First-principles data

Zr2MnCo6Sn3 (space group Immm) | DFT-HSE06 (remark: doubtful) | volume per atom 15 Å³ per atom
Bi3 Ga1 Hf2 (space group P$\bar{4}$m2), ε$_{biax}$ = -4.5% in the (001) plane | DFT-HSE06 | volume per atom 22 Å³ per atom
Co1 Cu1 Hf1 Si2 (space group I$\bar{4}$m2) | DFT-r2SCAN | volume per atom 14 Å³ per atom
SrPb2Bi (space group P4/mmm) | DFT-HSE06 | volume per atom 32 Å³ per atom
Mg2OS (space group Pmmn), +0.8% biaxial strain in the (001) plane | r²SCAN+D3(BJ) | volume per atom 14 Å³ per atom
Ca2 Ga1 O6 Pt1 (space group R$\bar{3}$), at a pressure of 4 GPa | DFT-PBEsol | volume per atom 11 Å³ per atom
Al1 As3 B1 Ga1 (space group P3m1) | DFT-PBEsol | volume per atom 20 Å³ per atom
N2 O1 Ti1 Zr1 (space group Fmm2) | DFT (LDA) | volume per atom 15 Å³ per atom
MgPdCuGa (space group F-43m) | SCAN | volume per atom 14 Å³ per atom
Pd3 Ta1 (space group R$\bar{3}$m) | DFT-PBEsol | volume per atom 15 Å³ per atom; vs experiment: Pd3 Ta1 (I4/mmm): volume 15.01 Å³/atom (diffraction)
pilsenite (Bi$_4$Te$_3$) | DFT-PBEsol | volume per atom 34 Å³ per atom; vs experiment: volume 34.22 Å³/atom (diffraction)
Cl1 Sb1 Se1 (space group Cmc2$_1$) | DFT (LDA) | volume per atom 26 Å³ per atom
La1 Na2 S3 Sc1 Se1 (space group Pm), ε$_{biax}$ = +1% in the (010) plane | DFT-r2SCAN | volume per atom 24 Å³ per atom
As1 Ga1 In1 Sb1 (space group P4mm), ε$_{biax}$ = +0.75% in the (001) plane | SevenNet-0 (machine-learned potential) | volume per atom 27 Å³ per atom
Ga1 Hf1 Rh1 Ru1 (space group F$\bar{4}$3m), ε$_{biax}$ = +1.5% in the (001) plane | DFT-PBEsol | volume per atom 15 Å³ per atom
At2 Ca3 I4 (space group P$\bar{1}$) | DFT (LDA) | volume per atom 39 Å³ per atom
ordered Mg$_{0.75}$Zn$_{0.25}$O (space group Pmmm), at a pressure of 8 GPa | PET-MAD-S 1.6 (machine-learned potential) | volume per atom 9 Å³ per atom
Bi1 F5 K2 O1 (space group I4mm) | DFT-PBEsol | volume per atom 19 Å³ per atom
Ag1 I1 O3 (space group R3m) | SevenNet-0+D3(BJ) (machine-learned potential) | volume per atom 16 Å³ per atom; vs experiment: Ag1 I1 O3 (Pca21): volume 15.94 Å³/atom (diffraction)
Cd2 Rb2 Sn1 Te4 (space group C2/m) | DFT (LDA) | volume per atom 34 Å³ per atom
Co3 Fe2 Ge1 (space group P$\bar{3}$m1) | MACE-MPA-0 (machine-learned potential) | volume per atom 12 Å³ per atom
Ba2 Cu6 Ga3 Sr1 (space group C2/m) | MACE-MPA-0 (machine-learned potential) | volume per atom 23 Å³ per atom
monoclinic Cu$_2$SiS$_3$ (space group Cc), +1.2% uniaxial strain parallel to [001] | PET-MAD-S 1.6 (machine-learned potential) | volume per atom 18 Å³ per atom
ordered Mg$_{0.6}$Zn$_{0.2}$Cd$_{0.2}$ (space group Imm2), at a pressure of 2 GPa | DFT-PBEsol | volume per atom 20 Å³ per atom
Mg2Zn3S4Te (space group R3m), -1.5% biaxial strain in the (0001) plane | DFT-HSE06 | volume per atom 22 Å³ per atom
Mo1 Se4 V1 (space group P$\bar{6}$m2) | r²SCAN+rVV10 | volume per atom 21 Å³ per atom
TaPt2 (space group Cmcm) | DFT-r2SCAN | volume per atom 16 Å³ per atom; vs experiment: volume 15.90 Å³/atom (diffraction)
InGa2B2Sb5 (space group R3m) | BEEF-vdW | volume per atom 27 Å³ per atom
InGa3P3Sb (space group R3m) | SevenNet-0 (machine-learned potential) | volume per atom 24 Å³ per atom
As1 Au2 Cu1 S4 (space group I$\bar{4}$2m) | MACE-MPA-0 (machine-learned potential) | volume per atom 21 Å³ per atom
Hg1 Se1 Te1 Zn1 (space group I2$_1$2$_1$2$_1$), at a pressure of 8 GPa | DFT (LDA) | volume per atom 25 Å³ per atom
Y2AsN (space group P4/mmm), at 5 GPa | DFT-r2SCAN | volume per atom 19 Å³ per atom